Simulation summary

Q: What does r2SCAN+rVV10 give for Sn3WO6 (space group #15)?
A: The highest mode slope is -3.4 cm-1/GPa, the highest mode Gruneisen parameter is -0.12, the least Gruneisen parameter of modes from 50 cm-1 is -0.35 and the bulk modulus is 32 GPa.

Q: What does r²SCAN give for Mn2CrSe3S (space group #8)?
A: The highest mode slope is 3.0 cm-1/GPa, the highest mode Gruneisen parameter is 0.56, the least Gruneisen parameter of modes from 50 cm-1 is 0.3 and the bulk modulus is 57 GPa.

Q: What does r²SCAN give for Cu3Nb2O8 (space group #2)?
A: The highest mode slope is 3.4 cm-1/GPa, the highest mode Gruneisen parameter is 0.41, the least Gruneisen parameter of modes from 50 cm-1 is -0.6 and the bulk modulus is 98 GPa.

Q: What does r2SCAN+rVV10 give for Ca5As3 (space group #193)?
A: The highest mode slope is 7.1 cm-1/GPa, the highest mode Gruneisen parameter is 1.15, the least Gruneisen parameter of modes from 50 cm-1 is 0.4 and the bulk modulus is 44 GPa.

Q: What does r²SCAN give for Nb4Zn2C (space group #227)?
A: The highest mode slope is 4.7 cm-1/GPa, the highest mode Gruneisen parameter is 1.57, the least Gruneisen parameter of modes from 50 cm-1 is 0.7 and the bulk modulus is 198 GPa.

Q: What does r²SCAN give for AuCu3-type LaPd3?
A: The highest mode slope is 3.3 cm-1/GPa, the highest mode Gruneisen parameter is 2.60, the least Gruneisen parameter of modes from 50 cm-1 is 2.2 and the bulk modulus is 119 GPa.

Task: estimate the r²SCAN result for La2CuO4 (space group Cmce).
Answer: highest mode slope 11.8 cm-1/GPa, highest mode Gruneisen parameter 2.35, least Gruneisen parameter of modes from 50 cm-1 -3.13 and bulk modulus 131 GPa
As measured, it has a bulk modulus of 150 GPa (orthorhombic, powder, energy-dispersive synchrotron X-ray diffraction).

Q: What does r²SCAN give for rock-salt HfC (space group Fm-3m)?
A: The highest mode slope is 3.8 cm-1/GPa, the highest mode Gruneisen parameter is 2.22, the least Gruneisen parameter of modes from 50 cm-1 is 2.22 and the bulk modulus is 245 GPa.
As measured, it has a bulk modulus of 243 GPa (rock salt, single crystal, from measured single-crystal elastic constants).

Q: What does r²SCAN give for Ba3MnN3 (space group #176)?
A: The highest mode slope is 5.9 cm-1/GPa, the highest mode Gruneisen parameter is 0.29, the least Gruneisen parameter of modes from 50 cm-1 is 0.0 and the bulk modulus is 36 GPa.

Task: estimate the r²SCAN result for Cu2ZnSnSe2S2 (space group #42).
Answer: highest mode slope 6.7 cm-1/GPa, highest mode Gruneisen parameter 1.49, least Gruneisen parameter of modes from 50 cm-1 -1.4 and bulk modulus 70 GPa

Q: What does r²SCAN give for SrGeV2O8 (space group #15)?
A: The highest mode slope is 1.5 cm-1/GPa, the highest mode Gruneisen parameter is 0.10, the least Gruneisen parameter of modes from 50 cm-1 is 0.02 and the bulk modulus is 66 GPa.

Task: estimate the r²SCAN result for ordered inverse spinel Zn2TiO4.
Answer: highest mode slope 4.4 cm-1/GPa, highest mode Gruneisen parameter 1.11, least Gruneisen parameter of modes from 50 cm-1 0.1 and bulk modulus 180 GPa
Experiment gives Zn2TiO4 (alloy, Fd-3m) a bulk modulus of 162 GPa (synchrotron XRD in a diamond-anvil cell).

Task: estimate the r²SCAN result for DyRu2Ge2 (space group I4/mmm).
Answer: highest mode slope 2.8 cm-1/GPa, highest mode Gruneisen parameter 1.38, least Gruneisen parameter of modes from 50 cm-1 0.5 and bulk modulus 148 GPa

Task: estimate the r²SCAN result for thortveitite-type Sc2Ge2O7 (space group C2/m).
Answer: highest mode slope 5.4 cm-1/GPa, highest mode Gruneisen parameter 0.80, least Gruneisen parameter of modes from 50 cm-1 -1.7 and bulk modulus 152 GPa

Task: estimate the r²SCAN result for ordered CuBSe1.5S0.5 (space group #5).
Answer: highest mode slope 7.5 cm-1/GPa, highest mode Gruneisen parameter 1.26, least Gruneisen parameter of modes from 50 cm-1 -0.2 and bulk modulus 103 GPa

Q: What does r2SCAN+rVV10 give for BiSe2 (space group C2/m)?
A: The highest mode slope is 3.3 cm-1/GPa, the highest mode Gruneisen parameter is 0.34, the least Gruneisen parameter of modes from 50 cm-1 is -0.4 and the bulk modulus is 27 GPa.